DFT results

formula  symmetry  case  functional  remark  mean atomic volume [Å3/atom]  measured
monoclinic Pb$_{3}$Cd$_{2}$S$_{5}$  C2/m  -  HSE06  -  24.2  -
cubic VBiO$_{3}$  Pm-3m  -  SCAN  not the ground state  11.7  -
TiTaNiCu2  P4/nmm  -  BLYP  -  14.4  -
D024 TiPt3  P63/mmc  +2% biaxial strain in the (0001) plane  PET-OMAD-S (machine-learned potential)  -  15.2  unstrained TiPt3 (P-3m1): volume 14.61 Å³/atom (diffraction)
Hf2S3  C2/m  -  optPBE-vdW  -  20.0  -
tetragonal Pt$_{3}$In  I4/mmm  -  HSE06  -  16.2  Pt3In (Pm-3m): volume 15.86 Å³/atom (diffraction)
hexagonal LaAuSb  P6$_{3}$/mmc  -  PET-MAD-S 1.6 (machine-learned potential)  -  27.0  volume 26.13 Å³/atom (295 K, diffraction)
monoclinic Li$_{4}$Nb$_{4}$SO$_{7}$  Cm  biaxially strained by +2.25% in the (001) plane  r2SCAN  -  10.8  -
CdGeI4  C2/m  at 6 GPa  rev-vdW-DF2  -  29.8  -
trigonal Fe$_{3}$CoPdNi  P3m1  -  LDA  -  11.3  -
tetragonal MnPt$_{5}$Zn$_{4}$  P4/mmm  -  rVV10  -  15.0  -
In3N2Sb  P31m  -  r2SCAN  -  21.0  -
hexagonal Hf$_{3}$Ti$_{3}$Ge$_{2}$Si  P-62m  -  r2SCAN  -  17.4  -
monoclinic Ir$_{4}$Mn  C2/m  at p = 8 GPa  PET-OMat-S (machine-learned potential)  -  13.6  -
Sc2FeZn4Ge2  I4/mmm  -  HSE06  -  17.4  -
rhombohedral Cu$_{4}$AsN$_{7}$  R3  -  PBEsol  -  10.8  -
orthorhombic Ti$_{2}$Fe$_{7}$  Fmmm  -  MACE-MPA-0 (machine-learned potential)  -  12.7  -
triclinic C$_{4}$H$_{6}$N$_{4}$O$_{3}$S$_{2}$  P-1  biaxially strained by -1% in the (100) plane  rVV10  -  10.5  unstrained C4H6N4O3S2 (P-1): volume 10.81 Å³/atom (100 K, diffraction)
orthorhombic Cu$_{2}$CdSiSe$_{2}$Te$_{2}$  Fmm2  biaxially strained by -1.5% in the (100) plane  HSE06  -  25.0  -
tetragonal Ir$_{3}$NiCu$_{2}$  P4mm  -  r2SCAN  -  12.8  -
gamma′-Ni$_{3}$Al  -  -  r2SCAN  -  11.0  -
hexagonal PdSe  P6$_{3}$/mmc  -  HSEsol  -  17.6  PdSe (P42/mbc): volume 19.50 Å³/atom (153 K, diffraction)
tetragonal CS$_{2}$  P4$_{2}$/mnm  at p = 2 GPa  r²SCAN+D3(BJ)  -  22.2  -
orthorhombic Pt$_{2}$CuAl  Cmmm  -  PBEsol  -  13.7  -
tetragonal CdSn$_{4}$Se$_{5}$  I4/m  at p = 4.5 GPa  PBEsol  -  23.9  -
monoclinic Hg$_{4}$Cd$_{2}$SeTe$_{5}$  Cm  -  Stillinger-Weber (force field)  -  32.7  -
rhombohedral HgMoF$_{6}$  R-3  -  PBEsol  -  19.6  -
Y4As3  R-3m  at 4 GPa  PET-OMat-S (machine-learned potential)  -  25.2  -
Zr2PtNiSi4  Cmc21  Cmc21 order with 50% unlike pairs  PBEsol  -  15.5  -
MoAg  R-3m  -  N12  -  16.1  -
tetragonal Cd$_{4}$SSe$_{2}$Te  I-42m  -  r2SCAN  -  29.4  -
monoclinic HfTi$_{3}$Se$_{8}$  C2/m  at p = 1.5 GPa  GFN1-xTB (tight binding)  doubtful: it relaxed to a cell whose proportions differ from the given one's by over 8%  20.0  -